Computed values

[SevenNet-l3i5 (machine-learned potential)] ordered Sn0.25Si0.5Ge0.25O2 in C2: V/N = 16.3 A^3/atom
[PBE+D3(BJ)] WMo2S3Se3 in Cm: V/N = 18.5 A^3/atom
[PBEsol] NiCuAl2 in P4/mmm: V/N = 12.3 A^3/atom
[PBE] Sr2HfTiO6 in P4/mmm: V/N = 13.2 A^3/atom
[r2SCAN] ordered Al0.25In0.75P0.5As0.25Sb0.25 in Pm: V/N = 27.2 A^3/atom
[PBE] ordered CsMg0.5Cd0.5Br3 in P-3m1: V/N = 35.6 A^3/atom
[PBE] fluorite-type Al2Cu in Fm-3m: V/N = 16.1 A^3/atom; vs observed: Al2Cu (I4/mcm): volume = 14.96 Å³/atom (diffraction)
[Tersoff (force field)] hexagonal gallium nitride: V/N = 11.4 A^3/atom; vs observed: volume = 11.52 Å³/atom (diffraction)
[SevenNet-l3i5 (machine-learned potential)] AuPd3In in Cm: V/N = 17.2 A^3/atom
[LDA] rhombohedral Bi2Se3 in R-3m: V/N = 27.2 A^3/atom; vs observed: volume = 28.38 Å³/atom (diffraction)
[MACE-MPA-0 (machine-learned potential)] BaAg2HfO4 in C2/m: V/N = 18.5 A^3/atom
[PBE] Si6Sn5Ge in P31m: V/N = 27.1 A^3/atom
[SevenNet-0 (machine-learned potential)] GeTiO4 in P312: V/N = 22.1 A^3/atom
[PBE+D3(BJ)] Sn2S3Se in Pmn21: V/N = 23.3 A^3/atom
[PBE+D3(BJ)] GaTe in R3m: V/N = 29.8 A^3/atom; vs observed: GaTe (C2/m): volume = 29.94 Å³/atom (diffraction)
[MACE-MPA-0 (machine-learned potential)] Ru2Pt2NiAl5 in P4mm: V/N = 13.7 A^3/atom
[PBEsol] TaVO5 in P21/m: V/N = 12.7 A^3/atom; vs observed: TaVO5 (Pnma): volume = 16.19 Å³/atom (diffraction)
[WC] ordered Mg2Si0.5Ge0.5 in P4/mmm: V/N = 21.6 A^3/atom
[PET-OMAD-S (machine-learned potential)] InSn in P4/mmm: V/N = 26.0 A^3/atom
[PBE] ordered Al0.625Ga0.375N in Cm: V/N = 11.1 A^3/atom
[MACE-MPA-0 (machine-learned potential)] Sc3AlO6 in R3: V/N = 11.1 A^3/atom
[r2SCAN] SiGeN2O in P21: V/N = 12.8 A^3/atom
[PBE+D3(BJ)] NbMoSe4 in Pmmn: V/N = 20.3 A^3/atom
[PBEsol] AlPb in P4/mmm: V/N = 24.1 A^3/atom
[PBEsol] CsAlBr4 in Pnma: V/N = 37.2 A^3/atom; vs observed: volume = 38.05 Å³/atom (293 K, diffraction)
[r2SCAN] HfZrTi2O8 in Pmmm: V/N = 11.6 A^3/atom
[PBE] TiVSi4 in Pm: V/N = 13.7 A^3/atom
[PET-OMAD-S (machine-learned potential)] Cd2HgSeTe2 in P3m1: V/N = 32.3 A^3/atom
[PBEsol] SiGe4C7 in Cm: V/N = 11.8 A^3/atom
[PBEsol] MgSiO3 in C2/m: V/N = 9.2 A^3/atom; vs observed: MgSiO3 (Pbca): volume = 10.40 Å³/atom (diffraction)
[r2SCAN] MgSc2GeO6 in P21/c: V/N = 10.0 A^3/atom
[PBE] Mg3ZnCd2S3Se3 in Cm: V/N = 25.3 A^3/atom